## ordered Na0.8Li0.2F (space group R-3m, rhombohedral), +1% uniaxial deformation along [0001]
SevenNet-l3i5 (machine-learned potential) results
volume: 12 Å^3/atom

## In3As2Sb (space group P2/m, monoclinic)
DFT (r2SCAN) results
volume: 25 Å^3/atom

## carborundum (space group P6_3/mmc, hexagonal)
GFN1-xTB (tight binding) results
volume: 10 Å^3/atom
experiment: SiC (R3m): volume = 10.36 Å³/atom (diffraction)

## Pb2BiTaO6 (space group P4/mmm, tetragonal)
CHGNet 0.3.0 (machine-learned potential) results
volume: 16 Å^3/atom

## CdSn2Zn3O6 (space group Pmm2), at 6 GPa
PBE+D3(BJ) results
volume: 12 Å^3/atom

## TiTa4VC4 (space group C2/m, monoclinic), +2% equibiaxial strain in (001)
PET-OMat-S (machine-learned potential) results
volume: 13 Å^3/atom

## MoReS4 (space group P-6m2, hexagonal)
PBE+D3(BJ) results
volume: 17 Å^3/atom

## MoRhIr2 (space group P3m1, trigonal)
SevenNet-0 (machine-learned potential) results
volume: 15 Å^3/atom